Calculated properties

Co4CuSe8 (F-43m, cubic) | GAM | density of electronic states g(E) within roughly 0.4 eV on either side of the Fermi level 0.711 states/eV per atom
Sc2HfZr2Co2 (P1, triclinic) | PBEsol | atomic volume 18.7 Å³/atom
RuRh (P-3m1, trigonal), +3% axial strain along [11-20] at fixed cross-section | PBEsol | density of electronic states g(E) within roughly 0.2 eV on either side of the Fermi level 1.221 states/eV per atom | E(ε) − E(0) 18.55 meV/atom | uniaxial stress (tension positive) 14.44 GPa
CoAg6 (R-3m) | MACE-MPA-0 (machine-learned potential) | atomic volume 17.1 Å³/atom
C20H14F4O4 (P-1, triclinic), at 0.5 gigapascals | HSE06+D3(BJ) | lowest q = 0 optical phonon frequency ν_opt (minus sign if imaginary) 33.79 cm^-1
Ir7Al (I4/mmm, tetragonal), in the Ni7Al lattice | PBEsol | average nearest-neighbor distance ⟨d_NN⟩ 2.457 angstrom | mean distance d_avg of the 12 nearest atoms from the Ir site 2.469 angstrom
Sc2Y2GaSb5 (R-3m, rhombohedral) | HSE06 | density of electronic states g(E) within roughly 0.2 eV on either side of the Fermi level 0.377 states/eV per atom
CoNiIr (P3m1, trigonal) | PBEsol | atomic volume 12.0 Å³/atom
Pt4Cu3Al (I4/mmm, tetragonal), (001) biaxial strain, ε = +1% | r2SCAN | (001) out-of-plane strain -1.739 %
ZrTiGe2O8 (I-4), +1.2% biaxial strain in the (001) plane | optB88-vdW (remark: doubtful) | conduction-band effective mass 7.23 m₀
CSe2 (carbon diselenide) (Cmce, orthorhombic), at 0.5 gigapascals | rVV10 | atomic volume 26.6 Å³/atom
La4SnAsTe2 (P2/m) | r2SCAN | calculated density 6.177 g/cm³ | average nearest-neighbor distance ⟨d_NN⟩ 3.177 angstrom | a-axis length 7.889 angstrom | lattice constant b 4.555 angstrom | lattice constant c 7.963 angstrom | ∠(a, c) of the conventional cell 109.3 deg
In5GaP4Sb2 (Cm, monoclinic), (001) biaxial strain, ε = -0.8% | PET-OMat-S (machine-learned potential) | E(ε) − E(0) 0.937 meV/atom | mean biaxial stress (tension positive) -0.681 GPa
Zn2RhAl3 (R-3m, rhombohedral), at 10 gigapascals | HSE06 | atomic volume 14.4 Å³/atom
C2Cl3N (Cmc2_1, orthorhombic), at 3 gigapascals | HISS | calculated VBM–CBM gap 6.49 eV
CaPt4Ag (F-43m, cubic) | PBEsol | formation energy -0.50 eV/atom
K3MnCl5 (I4/mcm, tetragonal), FM state | HSE06 | calculated VBM–CBM gap 5.40 eV
La4Al3Ga (C2/m, monoclinic) | r2SCAN+SOC | density of electronic states g(E) within roughly 0.2 eV on either side of the Fermi level 0.440 states/eV per atom
HfZrCu2Ga2 (P-6m2), P-6m2 order with 75% unlike pairs | PET-OMAD-S (machine-learned potential) | formation energy -0.46 eV/atom
Mo3GaC2 (P6_3/mmc, hexagonal) | HISS | atomic volume 12.0 Å³/atom
Ga3NAs2 (I-4m2, tetragonal) | PBEsol | lowest q = 0 optical phonon frequency ν_opt (minus sign if imaginary) 63.91 cm^-1
C2H6Hg2O6S2 (C2/c, monoclinic), at 1.5 gigapascals | MS0 | calculated minimum direct energy gap 3.435 eV
Sr2Pd2Al (Fdd2) | rev-vdW-DF2 | atomic volume 24.6 Å³/atom; vs experimental value: volume = 24.52 Å³/atom (293 K, diffraction)
Rb2NaCoH6 (P-3m1, trigonal), [0001]–[1-100] shear strain: +2.4% | PBEsol | median of the energy distribution of optical transitions 5.805 eV | E(ε) − E(0) 0.141 meV/atom | σ_shear 0.107 GPa